Computed values

r²SCAN predicts that rocksalt NaBr has a T<sub>m</sub> of 978.6 K. When it is measured, the melting point is 1020 K (CRC Handbook value).

PBE predicts that Na2TaNbO6 (R-3) (remark: without LO-TO splitting) has a top zone-centre optical mode of 901 cm^-1.

AM05 gives ordered Ga<sub>0.25</sub>In<sub>0.75</sub>N (P3m1, no. 156) a calculated band gap of 0.00 eV.

PBE predicts that BiAgK<sub>2</sub> (Cmcm, no. 63) (uniaxial [100] strain of +0.75%) has a V/N of 37.2 Å3/atom. As measured, unstrained BiAgK2 (C2221) has a volume of 35.01 Å³/atom (diffraction).

PBE predicts that Ga<sub>4</sub>InN<sub>3</sub>Sb<sub>2</sub> (Cm, no. 8) has a ΔE<sub>f</sub> of -0.09 eV atom⁻¹.

HSE06@PBE predicts that Mg2GeSnN4 (Pc) has a calculated band gap of 2.81 eV.

PBE gives GaInAg<sub>2</sub>Te<sub>4</sub> (Ama2, no. 40) an electronic DOS in a window of about ±0.4 eV centered on the Fermi energy of 0.197 states/eV per atom and an energy difference ΔE with respect to the I-4 ordered configuration of 46.37 meV/atom.

HSE03 predicts that a sheet of In3GaS4 has a calculated band gap of 2.67 eV.

optB88-vdW gives MoSSe (P-6m2, no. 187) (uniaxial [11-20] strain of -1.5%, laterally clamped) a directionally averaged hole effective mass (harmonic mean) of 0.824 m₀.

PBEsol gives a free-standing 2D crystal of ordered MgI<sub>1.25</sub>Br<sub>0.75</sub> (isotropic in-plane strain of +1.5%) a valence band maximum below the vacuum level of 6.55 eV.

r²SCAN gives MoW<sub>3</sub>VC<sub>4</sub>N (Cm, no. 8) (uniaxial [100] strain of +0.75%) a V/N of 10.2 Å3/atom.

PBEsol gives In2GaAlO6 (P-6m2, No. 187) ((0001) biaxial strain, ε = +0.5%) a strain energy of 0.453 meV/atom and an average in-plane stress (tensile positive) of 1.534 GPa.

PET-OMAD-S (machine-learned potential) gives Ru<sub>2</sub>MoNb (P4/mmm, no. 123) ((100)-plane biaxial strain: +1.5%, cell clamped out of plane) a lowest Γ-point phonon frequency excluding acoustic modes (imaginary reported as negative) of 85.20 cm^-1.

PBEsol predicts that TaSbO<sub>5</sub> (Amm2, no. 38) (uniaxial [010] strain of -1.6%) has a directionally averaged hole effective mass (harmonic mean) of 1.998 m₀, a strain energy of 2.983 meV/atom and a tension-positive uniaxial stress of -4.101 GPa.

PET-MAD-S 1.6 (machine-learned potential) predicts that In<sub>8</sub>CuAg<sub>3</sub> (C222, no. 21) has a lowest Γ-point phonon frequency excluding acoustic modes (imaginary reported as negative) of 30.15 cm^-1.

MACE-MPA-0+D3(BJ) (machine-learned potential) gives CdSnO3 (R32) (-1.5% biaxial strain in the (11-20) plane) a V/N of 12.9 Å3/atom.

LDA predicts that Lu2GaScO6 (P-6m2) (+1.5% uniaxial strain along [1-100]) has a V/N of 12.2 Å3/atom.

LDA gives NbTa<sub>2</sub>HfSi<sub>4</sub> (Pmm2, no. 25) a V/N of 15.8 Å3/atom.

PBE0@PBE predicts that Y<sub>2</sub>O<sub>3</sub> (P2<sub>1</sub>/m, no. 11) has a calculated minimum direct band gap of 5.311 eV. As measured, Y2O3 (Ia-3) has an optical gap of 5.61 eV (polycrystal, Tauc analysis of the UV absorption edge).

revPBE predicts that Ni2NBr (P3m1) (at 20 GPa) has a V/N of 12.8 Å3/atom.

optB88-vdW gives Hf<sub>2</sub>ZrPb<sub>3</sub>O<sub>9</sub> (P4mm, no. 99) a directionally averaged hole effective mass (harmonic mean) of 0.596 m₀.

LAK gives CaAg<sub>2</sub>NI (P4/mmm, no. 123) a ΔE<sub>f</sub> of -0.34 eV atom⁻¹.

optB88-vdW predicts that HgRh<sub>2</sub>Na<sub>4</sub>Si (R3m, no. 160) has an electronic DOS in a window of about ±0.2 eV centered on the Fermi energy of 0.428 states/eV per atom.

PBEsol predicts that In<sub>2</sub>CuPS<sub>2</sub> (I-4m2, no. 119) (at p = 4.5 GPa) has a volume change of -5.396 %.

PBE0@PBE gives a sheet of PbZnSe2 (+4.5% biaxial strain in its plane) a calculated band gap of 1.57 eV.

SevenNet-0+D3(BJ) (machine-learned potential) predicts that In<sub>8</sub>TeS<sub>3</sub>Se<sub>4</sub> (P3m1, no. 156) (uniaxial [1-100] strain of +1%) has a V/N of 29.0 Å3/atom.

r²SCAN gives layered perovskite TiSr<sub>2</sub>O<sub>4</sub> (remark: without LO-TO splitting) a top zone-centre optical mode of 564 cm^-1. In experiments on TiSr2O4 (I4/mmm), the highest zone-centre phonon is 578 cm⁻¹ (powder, Raman).

HSE06@PBE predicts that ordered Cd<sub>0.75</sub>Zn<sub>0.25</sub>S (Pm, no. 6) ((001)-plane biaxial strain: +1%, cell clamped out of plane) has a calculated minimum direct band gap of 2.153 eV.

PBEsol predicts that Fe3Cu4In (Pmmm) has a calculated band gap of 0.00 eV.

PBE gives Fe<sub>17</sub>Tm<sub>2</sub>C<sub>3</sub> (R-3m, no. 166) (remark: 4f levels left out) a calculated band gap on the k-point mesh, which may exceed the true gap (0 if below 0.1 eV) of 0.00 eV.

r²SCAN predicts that InAuBaAs<sub>2</sub> (P3m1, no. 156) (uniaxial [0001] strain of +1.5%) has a calculated band gap of 0.00 eV.

rev-vdW-DF2 predicts that W2Se3Te (P3m1) (P3m1 order with 6% unlike pairs) has a calculated band gap of 0.72 eV.